Calculated properties

C10H10F6BrN2P (C2/m, no. 12) was studied in HSE06+D3 (remark: doubtful), where its m_e* equals 3.03 m_0.
Within rVV10, Nb2S2SeTe (Pm, no. 6) is found to have an E_f of -0.87 eV per atom.
Ca2PtNi3 (R-3m, no. 166) was studied in PBEsol+DMFT, where its largest long-lived d-shell local moment in the paramagnetic state equals 0.134 Bohr magnetons, its maximum short-time (τ = 0) d-shell moment equals 0.962 Bohr magnetons and its effective mass enhancement equals 1.539.
Fe3Rh (Fm-3m) was studied in SevenNet-l3i5 (machine-learned potential), where its G_VRH equals 19.54 GPa, its E_VRH equals 56.67 GPa, its c11 equals 192.5 GPa, its c12 equals 188.2 GPa, its c44 equals 55.23 GPa and its ν_VRH equals 0.450.
CaPbP2O8 (C2/c, no. 15) (cell parameters taken from CaGeP2O8) was studied in r²SCAN, where its calculated minimum vertical band gap equals 2.903 eV.
Within PBE0, BaAgN (C2/c) (+1.2% uniaxial strain along [010]) is found to have a calculated minimum vertical band gap of 1.855 eV.
Ba3SrCu4O8 (Cm) was studied in r²SCAN, where its cell length a equals 7.760 angstrom, its cell length b equals 8.046 angstrom, its cell length c equals 8.421 angstrom, its mass density equals 5.727 g cm⁻³, its mean nearest-neighbor separation equals 2.061 angstrom and its β (conventional cell) equals 103.5 degrees.
Within SevenNet-0 (machine-learned potential), VPd2Au (R-3m, no. 166) is found to have a G_VRH of 34.56 GPa, an E_VRH of 96.34 GPa, a total energy with respect to the P4/mmm structure of 58.31 meV per atom, a ν_VRH of 0.394, a longitudinal wave velocity of the polycrystalline aggregate of 4.003 km/s and a polycrystalline shear wave velocity of 1.676 km/s.
Ag3AsS4 (I-42m) was studied in PET-OMAD-S (machine-learned potential), where its E_f equals -0.07 eV per atom.
Li3MgMo2Pd18 (I4mm, no. 107) was studied in SevenNet-0 (machine-learned potential), where its c44 equals 49.95 GPa, its ν_VRH equals 0.376, its longitudinal wave velocity of the polycrystalline aggregate equals 4.289 km/s, its polycrystalline shear wave velocity equals 1.914 km/s and its Debye characteristic temperature from elastic data equals 259.8 K.
Ba4Se3 (R-3m) was studied in r²SCAN, where its lowest Γ-point phonon frequency excluding acoustic modes (imaginary reported as negative) equals 31.67 cm-1.
Within GGA-PBEsol, LiRhSi2 (P21/m) (on the lattice of MgRhSi2) is found to have a mean nearest-neighbor separation of 2.473 angstrom and a mean bond length between the Li site and its 13 nearest neighbours of 3.019 angstrom.
Within PET-MAD-S 1.6+D3(BJ) (machine-learned potential), La4SiGeBr4 (P2/m, no. 10) (shear strain of +1.2% between the [100] and [010] directions) is found to have a total energy per atom referenced to zero strain of 0.350 meV per atom and a τ of 0.283 GPa.
Within GGA-PBEsol, Cd2InSbO6 (R3, no. 146) is found to have an E_f of -1.43 eV per atom.
K4RuO4 (C2/m, no. 12) was studied in GGA-PBEsol, where its total magnetic moment per atom equals 0.22 μB/atom.
Within vdW-DF3-opt1, NbWMoS6 (P3m1, no. 156) is found to have an average volume per atom of 17.9 Å^3/atom.
Hf2Ni4ZnGa (P-3m1, no. 164) (+1.6% strain along the [1-100] axis, no transverse cell relaxation) was studied in GGA-PBEsol, where its optical reflectance for 589 nm light equals 47.18 %, its real part of the complex refractive index at 589 nm equals 2.720, its extinction coefficient at 589 nm equals 2.600, its real part of the complex refractive index at 193 nm equals 1.304 and its extinction coefficient at 193 nm equals 2.257.
Mn3Fe4Co (P2/m, no. 10) was studied in MACE-MPA-0 (machine-learned potential), where its bulk modulus B equals 119 GPa.
Within SevenNet-0 (machine-learned potential), RbCoSe2 (C2/c) is found to have a Debye characteristic temperature from elastic data of 129.2 K.
LaLi3Al2 (P6/mmm, no. 191) was studied in HSE12s, where its calculated electronic band gap equals 0.00 eV.
Be2Hg2Se3Te (Cm, no. 8) was studied in PET-OMat-S (machine-learned potential), where its E_f equals -0.31 eV per atom.
Within r²SCAN, InGa6As7 (R3m, no. 160) ((0001)-plane biaxial strain: -1.6%) is found to have an average volume per atom of 23.0 Å^3/atom.
Within vdW-DF-cx, Co2Ag3Al3 (P4/mmm, no. 123) (P = 7.5 GPa) is found to have a total magnetic moment per atom of 0.07 μB/atom.
shcherbinaite (vanadium pentoxide) was studied in r²SCAN, where its average volume per atom equals 12.6 Å^3/atom. In experiments on it, the volume is 12.91 Å³/atom (diffraction).
Within r2SCAN-L, Ba3ZrTi2O9 (Amm2) (at 6 GPa) is found to have a calculated minimum vertical band gap of 2.381 eV.
Sc2Ti3N4 (P-3m1, no. 164) was studied in SevenNet-0 (machine-learned potential), where its lowest Γ-point phonon frequency excluding acoustic modes (imaginary reported as negative) equals 92.34 cm-1.
Within r²SCAN, TiZrBi (P4/nmm, no. 129) (remark: doubtful: the cell is unstable against strain in DFT) is found to have a c11 of 86.24 GPa, a c12 of 91.35 GPa, a c13 of 69.10 GPa, a c33 of 207.2 GPa and a c44 of -65.17 GPa.
NbMo5 (P-3m1, no. 164) was studied in r²SCAN, where its electronic density of states near the Fermi level (within about 0.2 eV) equals 0.492 states/eV per atom.
Ag3PO4 (silver phosphate) (Pnma, no. 62) was studied in HSE06+D3(BJ), where its calculated electronic band gap equals 1.79 eV.
Within MVS, α-silver gallium oxide ((0001) plane strained biaxially by +2.25%, remaining dimensions unchanged) is found to have a m_e* of 0.35 m_0.
FePdSe4 (C2/m, no. 12) (up-up-down spin configuration) was studied in rev-vdW-DF2, where its largest single-site spin moment (m_max) equals 1.191 Bohr magnetons, its electronic density of states near the Fermi level (within about 0.4 eV) equals 0.705 states/eV per atom and its electron spin polarization in an energy window around E_F equals -14.85 %.
Bi2OS2 (P4/nmm, no. 129) (P = 2 GPa) was studied in HSE06+D3, where its calculated minimum vertical band gap equals 1.226 eV. Experiment gives Bi2OS2 (P4/nmm) an optical gap of 0.99 eV (from a Tauc plot that assumes a direct transition, at an unstated temperature, by diffuse reflectance, on a powder).